Formula, Space group, Functional, r2SCAN volume at 300 K including vibrational effects [Å³ per atom], experimental value
FeSi-type manganese silicide, -, "r2SCAN, at 300 K with vibrations", 11.96, volume 11.82 Å³/atom (diffraction)
zinc-blende ZnS, "F-43m, #216", "r2SCAN, at 300 K with vibrations", 19.74, volume 20.51 Å³/atom (diffraction)
Y2NiZn, Amm2, "r2SCAN, at 300 K with vibrations", 22.01, -
face-centered cubic aluminium, -, "r2SCAN, at 300 K with vibrations", 16.21, volume 16.60 Å³/atom (diffraction)
lithium orthoplumbate, "Cmcm, #63", "r2SCAN, at 300 K with vibrations", 11.12, volume 10.99 Å³/atom (diffraction)
RuIr2, Immm, "r2SCAN, at 300 K with vibrations", 14.05, -
pyrochlore lanthanum hafnium oxide, "Fd-3m, #227", "r2SCAN, at 300 K with vibrations", 14.37, -
BaNdAl3O7, "Cmm2, #35", "r2SCAN, at 300 K with vibrations", 14.11, -
TbNi6Ge4, "P-6m2, #187", "r2SCAN, at 300 K with vibrations", 13.62, -
Cr4SnSe8, "F-43m, #216", "r2SCAN, at 300 K with vibrations", 23.64, -
Sc2Cu17, "R-3m, #166", "r2SCAN, at 300 K with vibrations", 13.07, -
Pd5Al6, "P-3m1, #164", "r2SCAN, at 300 K with vibrations", 15.21, -
Pb3GeO8, "Immm, #71", "r2SCAN, at 300 K with vibrations", 12.96, -
YZrFe4, "F-43m, #216", "r2SCAN, at 300 K with vibrations", 15.91, -
SmPdSb2, P4/nmm, "r2SCAN, at 300 K with vibrations", 24.59, -
V6CoNi, Pm-3, "r2SCAN, at 300 K with vibrations", 12.46, -
potassium triniobate, "P2_1/c, #14", "r2SCAN, at 300 K with vibrations", 13.43, KNb3O8 (Cmcm): volume 14.91 Å³/atom (diffraction)
TiNb2C3, "C2/m, #12", "r2SCAN, at 300 K with vibrations", 11.00, -
Gd3InO6, R-3, "r2SCAN, at 300 K with vibrations", 15.19, -
Y2ReC2, "Pnma, #62", "r2SCAN, at 300 K with vibrations", 16.77, -
Ca3In2O6, "Pmc2_1, #26", "r2SCAN, at 300 K with vibrations", 13.43, -
ZnAl2, "P-3m1, #164", "r2SCAN, at 300 K with vibrations", 15.84, -
AlVO4, P-1, "r2SCAN, at 300 K with vibrations", 11.89, -
MnCoGa, I4mm, "r2SCAN, at 300 K with vibrations", 12.96, -
Ba2YMn3O7, Pmmm, "r2SCAN, at 300 K with vibrations", 13.85, -